First-principles data

rock-salt LiCl (Fm-3m), biaxial ε∥ = +3.6%, (001) plane / LDA (remark: doubtful) / hole mass (harmonic mean over directions) 1.099 m_e
C15 ZrV2 (Fd-3m) / PET-OMat-S (machine-learned potential) (remark: without LO-TO splitting) / top optical phonon 249 cm⁻¹
fluorite-type SrCl2 (Fm-3m), biaxial ε∥ = +0.5%, (110) plane / GGA-PBEsol (remark: without LO-TO splitting) / top optical phonon 180 cm⁻¹
CaCAs2 (R-3m) / LDA / computed smallest direct gap 0.514 eV
Lu (P63/mmc) / GGA-PBEsol / density of states within about 0.2 eV of the Fermi level 1.577 states/eV per atom / mean Fermi velocity 3.353 10⁵ m/s / Drude plasma energy (mean over directions) 4.405 eV / Drude plasma energy (in the basal plane) 3.732 eV / Drude plasma energy (along c) 5.508 eV / resistivity times mean free path, ρλ (mean over directions) 9.396 10⁻¹⁶ Ω m²
Na (Im-3m), at 6 GPa / GGA-PBEsol / elastic constant C44 11.72 GPa / Poisson's ratio (Hill average) 0.403 [expt.: Na (Im-3m) at ambient pressure: Poisson's ratio 0.34; Na (bcc, Im-3m) at ambient pressure: C44 4.26 GPa (single crystal)]
GaP / PET-OMAD-S (machine-learned potential) / shear modulus (Hill average) 45.04 GPa / Young's modulus (Hill average) 113.4 GPa / elastic constant C11 119.0 GPa / elastic constant C12 58.15 GPa / elastic constant C44 58.58 GPa / highest zone-centre vibration of the computed cell 355.3 cm⁻¹ [expt.: shear modulus 55.3 GPa (isotropic average of measured elastic constants), Young's modulus 140 GPa, C11 141.2 GPa (cubic ZnS structure), C12 62.03 GPa (zinc blende, 300 K), C44 71.2 GPa]
hcp La (P6_3/mmc), biaxial ε∥ = -2.25%, (10-10) plane / revTPSS (remark: doubtful) / mean Fermi velocity 3.083 10⁵ m/s
hexagonal close-packed Zn, at 12 GPa / GGA-PBEsol / density of states within about 0.2 eV of the Fermi level 0.188 states/eV per atom / shear modulus (Hill average) 62.82 GPa / Young's modulus (Hill average) 163.7 GPa / elastic constant C11 300.0 GPa / elastic constant C12 102.1 GPa / elastic constant C13 103.5 GPa [expt.: Zn (P63/mmc) at ambient pressure: Young's modulus 99 GPa (single crystal, Hill average of measured single-crystal constants), C12 34.2 GPa (single crystal, 298 K, adiabatic); Zn (hcp, P63/mmc) at ambient pressure: shear modulus 40 GPa, C11 163.68 GPa (single crystal, 295 K, adiabatic), C13 50.1 GPa]
B2 CaCd (Pm-3m) / GGA-PBE / density of states within about 0.2 eV of the Fermi level 0.673 states/eV per atom / mean Fermi velocity 6.928 10⁵ m/s / shear modulus (Hill average) 18.80 GPa / Young's modulus (Hill average) 47.18 GPa / elastic constant C11 45.33 GPa / elastic constant C12 25.47 GPa
epsilon-ZrH2 (I4/mmm), -1.2% uniaxial strain along [100] / GGA-PBEsol / electron-phonon coupling constant λ 0.200 / electrons' mean free path at 300 K 14.65 nm
GaBAsSb (R3m) / LDA / energy of formation 0.06 eV per atom